First-principles data

orthorhombic Ti6SnGeN2 (Amm2, No. 38) (superlattice with 1/1 periodicity) was studied in r²SCAN, where its mean distance from Sn to its 8 nearest neighbours equals 2.814 Å.
Within LDA, Cu3Au-type PtNi3 is found to have a formation energy of -0.1 eV per atom.
When La2Se3 (I-43d) is measured, the band gap is 2.3 eV. Within GW (G0W0 from r2SCAN), La2Se3 (P21/m) is found to have a computed band gap of 1.5 eV.
Within r²SCAN, A15 V3Ga (Pm-3n) is found to have a net magnetic moment of 0.4 μB per atom.
monoclinic TaNbSe2S2 (Pm, No. 6) (superlattice with 2/2 periodicity) was studied in r2SCAN+D3(BJ), where its volume equals 21 Å³ per atom.
Within LDA, BaSrTi2O6 (Pmm2) (2 + 2 superlattice) (remark: doubtful) is found to have a hole mass (harmonic mean over directions) of 1.233 m_e.
CaPdAlGe (R3m) was studied in r²SCAN, where its density of states within about 0.4 eV of the Fermi level equals 0.435 states/eV per atom.
Within PET-OMAD-S (machine-learned potential), monoclinic MgAl2Se2S2 (C2, No. 5) (superlattice with 1/1 periodicity) is found to have an elastic Debye temperature of 299.8 K.
cubic intermetallic Ga2RuIr (Fm-3m, No. 225) was studied in optB86b-vdW, where its density of states within about 0.4 eV of the Fermi level equals 0.401 states/eV per atom.
tetragonal intermetallic WPd4 (I4/m, No. 87) was studied in BEEF-vdW, where its volume equals 15 Å³ per atom.
Within PBEsol, hexagonal intermetallic Y2Co3Ru3Ni4 (P6/mmm, No. 191) (superlattice with 1/1 periodicity) is found to have a net magnetic moment of 0.4 μB per atom.
Within r²SCAN, tetragonal intermetallic TiW2Mn (P4/nmm, No. 129) (remark: doubtful: it includes the strain energy of another functional's geometry) is found to have a formation energy of 0.0 eV per atom.
Within PBEsol, Ni4BC (P-6m2) (1 + 1 superlattice) is found to have a volume of 9 Å³ per atom.
monoclinic InGaAl2Sb2As2 (P2, No. 3) (superlattice with 1/1 periodicity) was studied in r²SCAN, where its volume equals 22 Å³ per atom.
Within SevenNet-l3i5 (machine-learned potential), rhombohedral CsRbBr2Cl4 (R-3m, No. 166) (superlattice with 1/1 periodicity) is found to have an elastic constant C44 of 1.63 GPa, a Poisson's ratio (Hill average) of 0.381, a longitudinal speed of sound in a polycrystal of 2.025 km/s, a transverse speed of sound in a polycrystal of 0.887 km/s and an elastic Debye temperature of 90.99 K.
Within r²SCAN, orthorhombic calcium manganese oxide CaMnO2 (Pmmn, No. 59) (superlattice with 4/4 periodicity) (remark: not the ground state) is found to have a computed band gap of 1.0 eV.
hexagonal vanadium indium gallium carbide V4InGaC2 (P-6m2, No. 187) (superlattice with 3/3 periodicity) was studied in PBEsol, where its formation energy equals -0.5 eV per atom.
Within r²SCAN, orthorhombic AlGaS2Te (Imm2, No. 44) (superlattice with 1/1 periodicity) (remark: doubtful: two programs disagree under PBEsol) is found to have a volume of 26 Å³ per atom.
As measured, SnO2 (cassiterite, P42/mnm) has a refractive index of 1.9968 (at 589 nm, anisotropic crystal). alpha-PbO2-type tin dioxide (Pbcn, No. 60) was studied in HSE06+BSE, where its reflectance at 589 nm equals 13.55 % and its refractive index at 589 nm equals 2.165.
rhombohedral CdZn5Se3S3 (R3, No. 146) (superlattice with 1/1 periodicity) was studied in LDA (VWN), where its hole mass (harmonic mean over directions) equals 0.272 m_e.
Within PET-OMat-S (machine-learned potential), monoclinic LuScNAs (P2/m, No. 10) (superlattice with 1/1 periodicity) is found to have a shear modulus (Hill average) of 69.21 GPa, a Young's modulus (Hill average) of 173.6 GPa, a Poisson's ratio (Hill average) of 0.254, a longitudinal speed of sound in a polycrystal of 5.237 km/s, a transverse speed of sound in a polycrystal of 3.006 km/s and an elastic Debye temperature of 388.6 K.
In experiments on MoB2 (P6/mmm), the band gap is 0 eV (hexagonal, metallic, no gap). alpha-MoB2 (P6/mmm) was studied in HSE06, where its computed band gap equals 0.0 eV.
tetragonal Ta2Zr2In2AlGa (P4mm, No. 99) (superlattice with 3/3 periodicity) was studied in PBEsol, where its formation energy equals -0.2 eV per atom.
Within r²SCAN, BaCaAg (Cmcm) is found to have a density of states within about 0.4 eV of the Fermi level of 0.906 states/eV per atom.
orthorhombic YNiPtB2C (Cmme, No. 67) (superlattice with 1/1 periodicity) was studied in HISS+SOC, where its computed band gap equals 0.0 eV.
Measurements on PbSe (Fm-3m) find a band gap of 0.27 eV (approximate). rock salt lead selenide was studied in GW (G0W0 from PBEsol), where its computed band gap equals 0.7 eV.
V2CoNiSi2 (P-3m1) (2 + 2 superlattice) was studied in PBEsol, where its volume equals 12 Å³ per atom.
As measured, TiCo3 (Pm-3m) has a volume of 11.80 Å³/atom (diffraction). Within r2SCAN+rVV10, gamma′-TiCo3 (remark: doubtful) is found to have a volume of 11 Å³ per atom.
Co3Ni (C2/m) was studied in EAM (force field), where its volume equals 11 Å³ per atom.
Measurements on Ti (P63/mmc) find a volume of 17.64 Å³/atom (diffraction). hexagonal titanium (Ti) (P6/mmm, No. 191) was studied in PET-OMAD-S (machine-learned potential), where its volume equals 16 Å³ per atom.
monoclinic MgZn3Hg2Te2Se4 (Cm, No. 8) was studied in PET-OMAD-S (machine-learned potential), where its formation energy equals -0.5 eV per atom.
AuAlSn (P42/mmc) (1 + 1 superlattice) was studied in WC, where its density of states within about 0.4 eV of the Fermi level equals 0.288 states/eV per atom, its shear modulus (Hill average) equals 16.90 GPa, its Young's modulus (Hill average) equals 47.54 GPa, its Poisson's ratio (Hill average) equals 0.407, its longitudinal speed of sound in a polycrystal equals 3.534 km/s and its transverse speed of sound in a polycrystal equals 1.400 km/s.